Crystal	Symmetry	Case	experiment	Method	Remark	Result
orthorhombic GaAlIn2Zr4	Cmmm, no. 65	periodic 1/1 multilayer	-	r2SCAN+rVV10	-	DOS within ~0.4 eV of E_F 0.625 states/eV per atom
tetragonal In2Mg4Rh3Pt3	P4/mmm, no. 123	periodic 1/1 multilayer	-	DFT (PBEsol)	-	bulk elastic modulus 142 GPa
rhombohedral CaSrO2	R-3m, no. 166	periodic 1/1 multilayer	-	MACE-MPA-0+D3(BJ) (machine-learned potential)	-	volume per atom 15.4 A^3/atom
tetragonal CuLiRu2Sc4	P4/nmm, no. 129	periodic 2/2 multilayer	-	r2SCAN+SOC	doubtful: it includes the strain energy of another functional's geometry	E_form -0.43 eV/atom
PuRh3B2	P6/mmm	-	-	DFT (LDA)	-	DOS within ~0.4 eV of E_F 1.197 states/eV per atom; spin polarization near the Fermi level 70.02 %; largest single-site spin moment (m_max) 5.105 μ_B
YNi4In	F-43m	-	-	DFT (LDA)	-	DOS within ~0.4 eV of E_F 0.783 states/eV per atom
tetragonal Pt2NdSi2	I4/mmm, no. 139	-	-	mBEEF	-	volume per atom 17.3 A^3/atom
rhombohedral PbLiNaGeBr6	R3, no. 146	-	-	PBEsol+D3(BJ)	-	theoretical E_gap 2.96 eV
monoclinic CdCaP	C2/m, no. 12	-	-	PET-OMat-S (machine-learned potential)	-	Debye temperature derived from elastic moduli 284.2 K
monoclinic SnSi2Ge2C	Pc, no. 7	periodic 2/2 multilayer	-	hybrid DFT (HSE06)	-	DOS within ~0.4 eV of E_F 0.082 states/eV per atom
cubic InNi4Sb	F-43m, no. 216	-	-	M06-SX	-	theoretical E_gap 0.00 eV
hexagonal NbTaS4	P-6m2, no. 187	periodic 1/1 multilayer	-	rSCAN	-	DOS within ~0.4 eV of E_F 0.653 states/eV per atom
monoclinic AuAgSr2Ba2O4F2	Cm, no. 8	periodic 2/2 multilayer	-	HISS+SOC	doubtful	hole eff. mass (directional harmonic avg.) 3.592 mₑ
tetragonal UAsSe	P4/nmm, no. 129	-	volume = 22.11 Å³/atom (diffraction)	DFT (r2SCAN)	-	volume per atom 23.2 A^3/atom
tetragonal PdTa2	P4/nmm, no. 129	-	-	DFT (r2SCAN)	-	unit cell dimension a 3.298 angstrom; unit-cell parameter c 9.360 angstrom; D_calc 15.28 g/cm³; mean nearest-neighbor separation 2.751 angstrom; mean nearest-neighbour (NN) distance of tantalum for a coordination number of 14 3.009 angstrom
tetragonal CoFeTa2Zr2	P422, no. 89	periodic 2/2 multilayer	-	MS0	-	DOS within ~0.4 eV of E_F 1.054 states/eV per atom
orthorhombic CdCoNdLaMg	Pmmm, no. 47	periodic 1/1 multilayer	-	PET-OMat-S (machine-learned potential)	-	Voigt–Reuss–Hill shear modulus 15.57 GPa; E_VRH 41.52 GPa; Γ-point frequency of the computational cell's topmost phonon branch 345.9 cm-1; Voigt-Reuss-Hill Poisson ratio ν_VRH 0.333; longitudinal wave velocity of the polycrystalline aggregate 3.296 km/s; polycrystalline transverse sound velocity 1.649 km/s
chalcopyrite AlCuS2	I-42d, no. 122	-	refractive index = 2.4 (chalcopyrite)	DFT (r2SCAN)	-	strong-absorption onset (α = 10 μm⁻¹) 3.412 eV; reflectivity R(λ = 589 nm) 20.75 %; 589 nm refractive index 2.673; 589 nm extinction coefficient 0.000; 193 nm refractive index 2.725; 193 nm extinction coefficient 1.016
tetragonal FeNb2	I4/mmm, no. 139	-	-	DFT (LDA)	-	elastic stiffness c13 176.5 GPa; elastic stiffness c33 265.0 GPa; elastic stiffness c44 47.90 GPa; Γ-point frequency of the computational cell's topmost phonon branch 241.3 cm-1; largest single-site spin moment (m_max) 0.758 μ_B; magnetocrystalline anisotropy energy (positive for an easy axis) -0.009 meV per atom
orthorhombic Y2Cd5Mg5	Pmmm, no. 47	periodic 1/1 multilayer	-	DFT (r2SCAN)	-	theoretical E_gap 0.00 eV
tetragonal SrCsSb	P4/nmm, no. 129	-	-	DFT (LDA)	-	electron effective mass m* 0.19 mₑ
LiNbO3-type TaLiO3	-	-	formation enthalpy = -1419.2 kJ/mol (hexagonal, 298 K)	SevenNet-l3i5 (machine-learned potential)	-	E_form -2.71 eV/atom
trigonal HgZnMg4As4	P3m1, no. 156	periodic 2/2 multilayer	-	EV93	-	optical transition energy (median) 3.238 eV
triclinic La2C2N4BrCl	P-1, no. 2	periodic 2/2 multilayer	-	DFT (r2SCAN)	-	D_calc 4.755 g/cm³; mean nearest-neighbor separation 1.864 angstrom; unit cell dimension a 5.370 angstrom; unit-cell edge length b 7.711 angstrom; unit-cell parameter c 8.108 angstrom; mean nearest-neighbour (NN) distance of chlorine for a coordination number of 16 3.307 angstrom
tetragonal Sn4MnOs	I422, no. 97	-	-	SevenNet-0 (machine-learned potential)	-	volume per atom 20.4 A^3/atom
orthorhombic Ga4N2PAs	Amm2, no. 38	-	-	DFT (PBEsol)	-	reflectivity R(λ = 589 nm) 29.27 %; 589 nm refractive index 3.288; 589 nm extinction coefficient 0.454; 193 nm refractive index 2.044; 193 nm extinction coefficient 2.613
monoclinic Ni2Pd2Fe6CoMn	Pm, no. 6	periodic 2/2 multilayer	-	hybrid DFT (HSE06)	-	theoretical E_gap 0.00 eV
TaSe2	-	ultrathin sheet, 2L, parallel, top-layer Se over bottom-layer Ta	-	r2SCAN+D3(BJ)	-	unit cell dimension a 3.487 angstrom; mean nearest-neighbor separation 2.591 angstrom; geometric thickness (center to center of the outermost atoms) 9.679 angstrom; spacing d between monolayer centers in the bilayer 6.412 angstrom
Mo2RuPtSi2	P21/c	2 + 2 superlattice	-	SOGGA	-	DOS within ~0.4 eV of E_F 0.743 states/eV per atom
TiGeO4	Cmmm	1 + 1 superlattice	-	HSEsol	-	strong-absorption onset (α = 10 μm⁻¹) 4.705 eV; reflectivity R(λ = 589 nm) 14.80 %; 589 nm refractive index 2.251; 589 nm extinction coefficient 0.000; 193 nm refractive index 2.043; 193 nm extinction coefficient 0.829
monoclinic Y2La2PTeSe2	P2/m, no. 10	periodic 2/2 multilayer	-	MACE-MPA-0 (machine-learned potential)	-	Voigt–Reuss–Hill shear modulus 35.76 GPa; E_VRH 90.98 GPa; Voigt-Reuss-Hill Poisson ratio ν_VRH 0.272; longitudinal wave velocity of the polycrystalline aggregate 4.414 km/s; polycrystalline transverse sound velocity 2.470 km/s; Debye temperature derived from elastic moduli 271.7 K
rhombohedral LaCsS2	R-3m, no. 166	-	a = 4.303, c = 24.088 Å	DFT (PBEsol)	-	D_calc 4.424 g/cm³; mean nearest-neighbor separation 3.041 angstrom; unit cell dimension a 4.285 angstrom; unit-cell parameter c 23.79 angstrom; mean nearest-neighbour (NN) distance of lanthanum for a coordination number of 6 2.890 angstrom